DFT results

formula & symmetry & case & method & result & expt. \\
\hline
rock-salt AlP & Fm-3m & - & BLYP & N(E) within ~0.2 eV of EF 0.390 states/eV per atom; average band velocity magnitude at EF 6.055 10⁵ m/s; G_Hill 41.52 GPa; E_Hill 106.0 GPa; elastic constant C11 138.5 GPa; elastic constant C12 48.93 GPa & - \\
monoclinic CuNi2Se6 & C2/m & uniaxial [010] strain of -1% & HSE12 & N(E) within ~0.2 eV of EF 0.367 states/eV per atom & - \\
monoclinic Ru2PtTiSi4 & Pm & same cell size and shape as TiPtNi2Si4 & LAK & N(E) within ~0.2 eV of EF 0.524 states/eV per atom & - \\
hexagonal aluminum diboride (AlB2) & P6/mmm & - & PBEsol & N(E) within ~0.2 eV of EF 0.125 states/eV per atom & - \\
tetragonal NiPdPt2Co2 & P4mm & +1.5% biaxial strain parallel to (001), zero out-of-plane strain & r2SCAN & N(E) within ~0.2 eV of EF 0.960 states/eV per atom; DOS spin polarization near EF -70.79 %; largest atomic spin magnetic moment 2.245 μ_B & - \\
L12 GaFe3 & - & parallel spins & SOGGA & N(E) within ~0.2 eV of EF 0.557 states/eV per atom; average band velocity magnitude at EF 2.627 10⁵ m/s; DOS spin polarization near EF -1.63 %; largest atomic spin magnetic moment 2.304 μ_B & GaFe3 (Fm-3m): ordered moment 1.7 μB (for Fe) \\
rhombohedral CuAgCl6 & R-3 & - & SCAN+rVV10 & N(E) within ~0.2 eV of EF 0.731 states/eV per atom & - \\
monoclinic Bi3PtNi & P2_1/m & at p = 6 GPa & HSE06 & N(E) within ~0.2 eV of EF 0.358 states/eV per atom & - \\
tetragonal NiV7 & I4/mmm & - & r2SCAN & N(E) within ~0.2 eV of EF 0.919 states/eV per atom & - \\
TaRe2Ga & P4/mmm & - & r2SCAN+SOC & N(E) within ~0.2 eV of EF 0.752 states/eV per atom & - \\
hexagonal ordered Hf0.5Zr0.5Sb0.5P0.5 & P-6m2 & - & HISS & N(E) within ~0.2 eV of EF 0.184 states/eV per atom & - \\
tetragonal La5SbBi4 & I4/m & uniaxial [001] strain of +1% & PBEsol & N(E) within ~0.2 eV of EF 0.147 states/eV per atom; strain-induced change in total energy 1.357 meV/atom; stress along the uniaxial loading direction (positive for tension) 1.244 GPa & - \\
orthorhombic AgCu & Pmma & - & rSCAN & N(E) within ~0.2 eV of EF 0.319 states/eV per atom & - \\
orthorhombic GaCoV2 & Immm & - & optB86b-vdW & N(E) within ~0.2 eV of EF 0.926 states/eV per atom; average band velocity magnitude at EF 2.489 10⁵ m/s & - \\
tetragonal PbAg8 & I4/mmm & - & SOGGA11 & N(E) within ~0.2 eV of EF 0.244 states/eV per atom & - \\
orthorhombic MoW5Nb & Fmm2 & +2% biaxial strain parallel to (010), zero out-of-plane strain & PBEsol & N(E) within ~0.2 eV of EF 0.448 states/eV per atom; strain-induced change in total energy 25.59 meV/atom; average in-plane normal stress (+ tensile, − compressive) 12.29 GPa & - \\